Simulation summary

Q: What does the RPA on formation and cohesion (on r²SCAN's orbitals) give for InBiS$_2$ [Cmcm, orthorhombic] (remark: from fcc In)?
A: The ΔE$_f$^RPA is -0.372 eV atom⁻¹.

Q: What does the RPA on formation and cohesion (on r²SCAN's orbitals) give for TiSrN$_2$ [P4/nmm, tetragonal] (remark: from hcp Ti)?
A: The ΔE$_f$^RPA is -1.45 eV atom⁻¹.

Task: estimate the DFT (r2SCAN) result for BaCu5As3 [Cmcm].
Answer: formation energy per atom -0.36 eV atom⁻¹

Q: What does r²SCAN+U give for FeCuPb$_2$Sr$_2$O$_6$ [Pnc2, orthorhombic]?
A: The modulus of elasticity in shear is 35 GPa and the E-modulus is 92 GPa.

Q: What does DFT (r2SCAN) give for ScNi2 [Fd-3m]?
A: The bulk modulus B$_0$ is 156 GPa.

Task: estimate the DFT (r2SCAN) result for AlB2-type chromium diboride.
Answer: volume 7.8 Å3/atom
In experiments on it, the volume is 7.82 Å³/atom (diffraction).

Task: estimate the a photovoltaic cell's simulation (drift-diffusion, with HSE06's gap and AMSET on r²SCAN's bands) result for AlCdSbTe [R3m, rhombohedral].
Answer: PCE under the lamp 22.4 %, fill factor under lamp illumination 75 %, short-circuit photocurrent normalised to incident optical power from the lamp 456 mA/W and PV cell open circuit voltage under lamp irradiation 0.66 V

Q: What does DFT (r2SCAN) give for GeMoO$_4$ [I4$_1$md, tetragonal]?
A: The largest site-resolved magnetic moment is 1.09 μB, the μ_0M_s is 0.37 T and the energy of the lowest non-ferromagnetic order relative to the ferromagnetic state is 9 meV per magnetic atom.

Q: What does DFT (r2SCAN) give for a (111) slab of GaIn$_4$Ti$_5$ [P4/mmm, tetragonal]?
A: The WF is 4.01 eV.

Task: estimate the PBEsol+DMFT at 600 K with a fixed double counting, paramagnetic result for Co2MnSn [Fm-3m].
Answer: energy gap from paramagnetic DMFT 0.0 eV, largest equal-time local moment ⟨m_z²⟩^(1/2) from dynamical mean-field theory (DMFT) 3.71 μB and maximum persistent local magnetic moment along one axis in the paramagnetic state (DMFT) 3.56 μB

Task: estimate the AFQMC on cohesion (against r²SCAN) result for Ga3BN4 [Cm].
Answer: cohesive energy correction ΔE$_{coh}$ from AFQMC 0.07 eV atom⁻¹

Q: What does DFT (r2SCAN) give for a (110) slab of In$_3$Ca [Pm$\bar{3}$m, cubic]?
A: The WF is 3.75 eV.

Q: What does DFT (r2SCAN) give for V$_4$CuLi$_3$O$_{12}$ [C2, monoclinic]?
A: The formation energy per atom is -2.36 eV atom⁻¹.

Task: estimate the the RPA on formation and cohesion (on r²SCAN's orbitals) result for B1 strontium monoselenide.
Answer: cohesive energy in the random-phase approximation 4.32 eV atom⁻¹ and ΔE$_f$^RPA -2.37 eV atom⁻¹
When it is measured, the cohesive energy is 191 kcal/mol (298 K) and the formation enthalpy is -395.8 kJ/mol (single crystal, 298.15 K, re-evaluated from original calorimetric data, solution calorimetry).

Task: estimate the DFT (r2SCAN) result for CsAlO$_2$ (caesium aluminate) [Fd$\bar{3}$m, cubic].
Answer: volume 16.8 Å3/atom
In experiments on CsAlO2 (Fd-3m), the volume is 16.60 Å³/atom (diffraction).

Q: What does r²SCAN+rVV10 give for SiP$_2$O$_7$ (silicon diphosphate) [P2$_1$/c, monoclinic]?
A: The modulus of elasticity in shear is 124 GPa and the E-modulus is 306 GPa.